Computed values

Crystal & Space group & experiment & Theory & Cell volume per atom [A^3/atom] \\
\hline
Cs₂Cu₃ZrF₁₂ & P2₁/m & volume = 16.13 Å³/atom (125 K, diffraction) & r2SCAN+U & 15.7 \\
Y₄PdCu₂Zn & R3̄m & - & r2SCAN & 21.4 \\